First-principles data

Q: What does DFT (r2SCAN) give for Lu3SiC in Cmcm (remark: the magnetic order is undecided)?
A: The largest atomic moment is 0.07 μB, the magnetisation is 0.00 T and the size of the spin polarisation at Fermi level is 0.00 %.

Task: estimate the r2SCAN+rVV10 result for AlMgO4Sc in P2_1/m.
Answer: mean surface energy of the equilibrium shape 1.10 J/m², share of the equilibrium shape on its main form of face 45 %, flatness of the equilibrium shape 1.57, elongation of the equilibrium shape 1.11, sphericity of the equilibrium shape 0.81 and formation energy of a 5 nm particle -3.338 eV per atom

Task: estimate the DFT (r2SCAN) result for the (310) surface of Sc4Bi3 in I-43d.
Answer: surface energy 0.81 J/m²

Task: estimate the DFT (r2SCAN) result for calcium titanate in P6_3/mmc.
Answer: volume 11.8 Å³ per atom
Experiment gives CaTiO3 (Pnma) a volume of 11.17 Å³/atom (298 K, diffraction).